Computed values

Task: estimate the DFT-PBEsol result for PtCdS2 (space group P4/mmm).
Answer: electronic density of states near the Fermi level (within about 0.2 eV) 0.318 states/eV per atom, mean Fermi velocity ⟨vF⟩ 8.842 10⁵ m/s, shear modulus (VRH average) 39.57 GPa, Hill-averaged Young's modulus 107.1 GPa, elastic modulus C11 184.7 GPa and elastic modulus C12 135.2 GPa

Task: estimate the DFT-PBE result for MgZnO2 (space group P3m1) (-1% uniaxial strain along [0001]).
Answer: calculated direct band gap 1.735 eV
Experimentally, MgZnO2 (alloy, P63mc) has a band gap of 4.5 eV (film).